[DFT (r2SCAN)] GaN3Sc2 (P-3m1): electron effective mass = 0.41 electron masses
[rSCAN] CaSe2Zn (P3m1): electron effective mass = 0.17 electron masses
[DFT (PBEsol)] fluorite CdF2 (Fm-3m) (remark: without LO-TO splitting): highest zone-center phonon = 304 cm⁻¹; vs measured: highest zone-centre phonon = 315 cm⁻¹ (300 K, Raman scattering)
[DFT (PBEsol)] B3N2P (I-4m2), (100) in-plane biaxial strain of +1%: volume = 7.7 Å³ per atom
[DFT (PBEsol)] AsIn2P (R-3m): elastic Debye temperature = 268.2 K
[HSE06@PBE] antifluorite Li2S (Fm-3m), +2.4% biaxial strain in the (111) plane: theoretical band gap = 4.26 eV
[MACE-MPA-0 (machine-learned potential)] Al2MoN2Ti3 (P3m1): volume = 13.1 Å³ per atom
[DFT (PBEsol)] Ag2AlSc (Fm-3m) (remark: without LO-TO splitting): highest zone-center phonon = 239 cm⁻¹
[DFT (PBEsol)] B6HfZr2 (R-3m): volume = 10.0 Å³ per atom
[rev-vdW-DF2] boron nitride (Fmm2), (010) in-plane biaxial strain of -1%: lattice constant a = 2.489 Å, lattice constant b = 6.592 Å, lattice constant c = 4.304 Å, density = 2.334 g/cm³, mean distance to the nearest neighbour = 1.436 Å, shortest distance from N to its first shell of neighbours = 1.436 Å; vs measured: unstrained BN (phase not stated): density = 2.2 g/cm³ (vapour-deposited, anisotropic)
[DFT (PBEsol)] Be2ZnCu3 (P-3m1): bulk modulus = 148 GPa
[DFT (PBEsol)] OsTi (Pm-3m), lattice parameters set to HfOs values: electron-phonon coupling constant λ = 0.107, electrons' mean free path at 300 K = 39.00 nm
[DFT (PBE)] NNaOSi (R3m): volume = 17.5 Å³ per atom
[DFT (PBEsol)] NaCl-type calcium sulphide, +2.4% uniaxial strain parallel to [001]: Poisson's ratio (Hill average) = 0.214, longitudinal speed of sound in a polycrystal = 6.491 km/s, transverse speed of sound in a polycrystal = 3.916 km/s, elastic Debye temperature = 455.1 K
[PET-OMAD-S (machine-learned potential)] PbSr (Cmcm) (remark: without LO-TO splitting): highest zone-center phonon = 114 cm⁻¹
[DFT (PBEsol)] cubic rhenium trioxide, (001) in-plane biaxial strain of +1.2%: volume = 13.4 Å³ per atom; vs measured: unstrained ReO3 (Pm-3m): volume = 13.02 Å³/atom (diffraction)
[revPBE] white tin (tin), (001) in-plane biaxial strain of -0.8%: density of states within about 0.2 eV of the Fermi level = 0.448 states/eV per atom, mean Fermi velocity = 13.20 10⁵ m/s
[DFT (r2SCAN)] LaNi2Si2 (I4/mmm): resistivity times mean free path, ρλ (along c) = 10.74 10⁻¹⁶ Ω m²
[DFT (PBE)] rock-salt YAs (Fm-3m), -1.5% biaxial strain in the (001) plane: density of states within about 0.2 eV of the Fermi level = 0.112 states/eV per atom, energy relative to the unstrained cell = 7.260 meV/atom, mean in-plane stress, positive in tension = -3.243 GPa
[DFT (PBEsol)] As2BGa (P-4m2), (001) in-plane biaxial strain of +1.2%: transverse speed of sound in a polycrystal = 3.522 km/s, elastic Debye temperature = 441.2 K
[PET-OMAD-S (machine-learned potential)] rock-salt CaSe (Fm-3m), at 4 GPa: volume = 23.5 Å³ per atom
[HSE06@PBE] wurtzite magnesium selenide: theoretical band gap = 3.56 eV; vs measured: MgSe (zinc blende, F-43m): band gap = 4.05 eV (300 K)
[DFT (LDA)] zinc-blende ZnS, +3% uniaxial strain parallel to [001]: hole mass (harmonic mean over directions) = 0.354 m_e, energy relative to the unstrained cell = 3.191 meV/atom, uniaxial stress, positive in tension = 2.030 GPa; vs measured: unstrained ZnS (zincblende, F-43m): hole mass = 0.59 m_e (300 K)
[DFT (r2SCAN)] hexagonal vanadium diboride, pressure: 10 GPa: volume = 7.5 Å³ per atom; vs measured: VB2 (P6/mmm) at ambient pressure: volume = 7.82 Å³/atom (diffraction)
[PET-MAD-S 1.6 (machine-learned potential)] layered LiO2Rh (R-3m): volume = 9.3 Å³ per atom
[PBE+D3(BJ)] 2H-SnS2 (P-3m1), at 3 GPa: change in volume = -7.227 %
[DFT (PBEsol)] spinel magnesium orthosilicate, +2.4% uniaxial strain parallel to [001] (remark: without LO-TO splitting): highest zone-center phonon = 801 cm⁻¹; vs measured: unstrained Mg2SiO4 (spinel, Fd-3m): highest zone-centre phonon = 837 cm⁻¹ (powder, micro-Raman)
[GW (G0W0@PBE)] brucite H2MgO2 (P-3m1), +0.5% uniaxial strain parallel to [11-20]: theoretical band gap = 7.43 eV
[HSE06@PBE] MgZnO2 (P-6m2): theoretical smallest direct gap = 3.845 eV; vs measured: MgZnO2 (alloy, P63mc): band gap = 4.5 eV (film)
[DFT (LDA)] AgSbZn (F-43m): density of states within about 0.2 eV of the Fermi level = 0.296 states/eV per atom, mean Fermi velocity = 10.18 10⁵ m/s
[PBE+D3(BJ)] orthorhombic silicon disulfide: shear modulus (Hill average) = 7.80 GPa, Young's modulus (Hill average) = 20.33 GPa, Poisson's ratio (Hill average) = 0.304
[DFT (PBEsol)] CTiW (I-4m2): bulk modulus = 231 GPa